{"compound": "B1 Ba3 O3 Sb1", "space_group": "P6_3/mmc, no. 194", "method": "DD-RSH-CAM with spin-orbit coupling", "computed band gap [eV]": 2.79}
{"compound": "Mg4 N4 O1 Sr3", "space_group": "R-3m, no. 166", "method": "DD-r²SCANH with spin-orbit coupling", "computed band gap [eV]": 3.76}
{"compound": "C7 Hf4 Sc2 Ta2", "space_group": "R-3m, no. 166", "method": "r²SCAN", "computed band gap [eV]": 0.00}
{"compound": "Ca1 Se2 Sr1", "space_group": "R-3m, no. 166", "method": "r²SCAN+rVV10", "computed band gap [eV]": 2.50}
{"compound": "RbSn2CN3H6Br6", "space_group": "R3, no. 146", "method": "HSE", "computed band gap [eV]": 3.31}
{"compound": "CsHf2PTe2", "space_group": "P-3m1", "method": "r²SCAN+rVV10", "computed band gap [eV]": 0.00}
{"compound": "As1 O1 Sm1 Zn1", "space_group": "R-3m, no. 166", "measured": "As1 O1 Sm1 Zn1 (P4/nmm): band gap 1.9 eV (optical)", "method": "HSE", "remark": "4f levels left out", "computed band gap [eV]": 1.15}
{"compound": "ilmenite-type ZnGeO3", "space_group": "R-3", "method": "DD-r²SCANH with spin-orbit coupling", "computed band gap [eV]": 5.61}
{"compound": "thallium perrhenate", "space_group": "Pbcn, no. 60", "method": "HSE", "computed band gap [eV]": 3.89}
{"compound": "AgTe", "space_group": "F-43m", "measured": "AgTe (orthorhombic, Pnma): band gap 0.73 eV", "method": "r²SCAN", "computed band gap [eV]": 0.00}
{"compound": "LiNbN2", "space_group": "Pnma", "method": "r²SCAN", "computed band gap [eV]": 1.36}
{"compound": "LiCa3CuO6", "space_group": "R-3c", "method": "HSE", "computed band gap [eV]": 1.72}
{"compound": "Li1 O32 Sr15", "space_group": "Cm, no. 8", "method": "r²SCAN0", "computed band gap [eV]": 2.85}
{"compound": "Ag1 Cl4 Sc1", "space_group": "Cmmm, no. 65", "method": "r²SCAN", "computed band gap [eV]": 2.11}
{"compound": "CmHf6N9", "space_group": "R-3, no. 148", "method": "HSE", "computed band gap [eV]": 2.58}
{"compound": "Ga1 Li1 S3 Si1 Te1", "space_group": "P1, no. 1", "method": "HSE", "computed band gap [eV]": 3.44}
{"compound": "Ba2GdTaO6", "space_group": "I4/m", "method": "HSE", "computed band gap [eV]": 5.02}
{"compound": "Pb2 S1 Se1", "space_group": "Amm2, no. 38", "measured": "PbS0.5Se0.5 (alloy, Fm-3m): band gap 0.33 eV (300 K)", "method": "r²SCAN+rVV10", "computed band gap [eV]": 1.16}
{"compound": "F48 Pt1 W7", "space_group": "Pm, no. 6", "method": "r²SCAN+rVV10", "computed band gap [eV]": 0.26}
{"compound": "P4 Si2 Ti1", "space_group": "R3m, no. 160", "system": "start: r²SCAN", "method": "GW (G₀W₀@r²SCAN)", "computed band gap [eV]": 0.61}
{"compound": "Bi12 In19 O48 Rh1", "space_group": "R-3, no. 148", "method": "r²SCANh", "computed band gap [eV]": 2.97}
{"compound": "KLa2AgTe4", "space_group": "P2/m", "method": "HSE", "computed band gap [eV]": 1.83}
{"compound": "Ag3 In1", "space_group": "P6_3/mmc, no. 194", "method": "r²SCAN", "computed band gap [eV]": 0.00}
{"compound": "Al1 Mn1 Si1", "space_group": "I4mm, no. 107", "method": "HSE", "computed band gap [eV]": 2.04}
{"compound": "Ba3 In4 O9", "space_group": "R32, no. 155", "method": "r²SCAN", "computed band gap [eV]": 2.26}
{"compound": "Ba3 N2 O12 Si6", "space_group": "Cm, no. 8", "measured": "Ba3 N2 O12 Si6 (P-3): optical gap 5.25 eV (powder, Tauc plot with exponent 1/2, diffuse reflectance)", "method": "HSE", "computed band gap [eV]": 5.23}
{"compound": "Cu12SnSi5O18", "space_group": "P1", "method": "DD-r²SCANH with spin-orbit coupling", "computed band gap [eV]": 2.99}
{"compound": "Al2 As2 Ba1", "space_group": "P2_1/c, no. 14", "method": "HSE", "computed band gap [eV]": 1.52}
{"compound": "Co3 Ga2", "space_group": "P4/mmm, no. 123", "method": "r²SCAN", "computed band gap [eV]": 0.00}
{"compound": "As2 Ga1 In1", "space_group": "P-42c, no. 112", "measured": "Ga0.5In0.5As (alloy, F-43m): band gap 0.72 eV (polycrystal, 300 K, direct, n = 5e16 to 2.5e18 cm-3, photoconductivity)", "method": "HSE", "computed band gap [eV]": 0.78}
{"compound": "Co1 Os3 Si4 Y2", "space_group": "P4mm, no. 99", "method": "r²SCAN", "computed band gap [eV]": 0.00}
{"compound": "Mg11 O48 Ru1 W12", "space_group": "C2, no. 5", "method": "r²SCANh", "computed band gap [eV]": 1.96}